formula; symmetry; theory; result; experiment
SrNiP; P63/mmc; r2SCAN; "imaginary part of the dielectric constant due to interband transitions at 0.5 eV 0.85; imaginary part of the dielectric constant due to interband transitions at 0.75 eV 29; imaginary part of the dielectric constant due to interband transitions at 1 eV 19; imaginary part of the dielectric constant due to interband transitions at 1.25 eV 11; imaginary part of the dielectric constant due to interband transitions at 1.5 eV 7.0; imaginary part of the dielectric constant due to interband transitions at 2 eV 6.5"; -
orthorhombic C2H12F6N2Si (bis(methylammonium) hexafluorosilicate); Pnnm, no. 58; r2SCAN+rVV10; "mean N Bader volume 13.3 Å³; mean H Bader volume 4.2 Å³; mean Si Bader volume 2.3 Å³; mean C Bader volume 9.1 Å³; mean F Bader volume 14.7 Å³"; -
tetragonal CrNi9Al2; P4/mmm, no. 123; r2SCAN; "ρλ along the worst axis 33.8 ×10⁻¹⁶ Ω m²; spin polarization of the current -12 %"; -
hexagonal BaAu4Zn6; P-6m2, no. 187; r2SCAN; "Ba 5p PDOS per atom integrated over occupied states 6.0; occupied Ba 5p band centre relative to EF -13.38 eV; Au 5d PDOS per atom integrated over occupied states 9.8; occupied Au 5d band centre relative to EF -4.94 eV; Zn 3d PDOS per atom integrated over occupied states 10; occupied Zn 3d band centre relative to EF -7.52 eV"; -
tetragonal Hf2ZrAl; P4/mmm, no. 123; r2SCAN; mean interband ε″ (800–2500 nm) 49; -
monoclinic RbAgYBr5; C2/c, no. 15; r2SCAN+rVV10; occupied Br 4p band center relative to the valence band maximum -1.97 eV; -
orthorhombic MnAl (manganese aluminum); Pnma, no. 62; r2SCAN; "orbital-resolved DOS at EF for Mn 3d (eV⁻¹ per Mn atom) 0.55; orbital-resolved DOS at EF for Al 3p (eV⁻¹ per Al atom) 0.20"; -
orthorhombic Cs3VCl6·4H2O; Immm, no. 71; r2SCAN + SOC; "orbital magnetic moment of vanadium with spins along the a axis -0.031 μB; μ_orb of V (spins ∥ c) -0.032 μB"; -
tetragonal CaRuRhSi2; I-4m2, no. 119; r2SCAN; "Ru 4d PDOS per atom integrated over occupied states 7.7; occupied Ru 4d band centre relative to EF -2.54 eV; Rh 4d PDOS per atom integrated over occupied states 8.5; occupied Rh 4d band centre relative to EF -3.16 eV; Si 3p PDOS per atom integrated over occupied states 2.9; occupied Si 3p band centre relative to EF -3.60 eV"; -
tetragonal Ti3Ir2Au; P4/mmm, no. 123; r2SCAN; "Re(ε) at 633 nm 6.6; ε″(633 nm) 21"; -
half-Heusler ThNiSn; -; r2SCAN; atomic volume 24 Å³ per atom; volume = 23.35 Å³/atom (diffraction)
CsRbTlBr3; P21/m; r2SCAN + SOC; "VB spin splitting 0.00 meV; linear-in-k valence-band spin-splitting parameter 0.00 eV Å; spin splitting ΔCB 0.00 meV; linear spin-splitting coefficient of the conduction band 0.00 eV Å"; -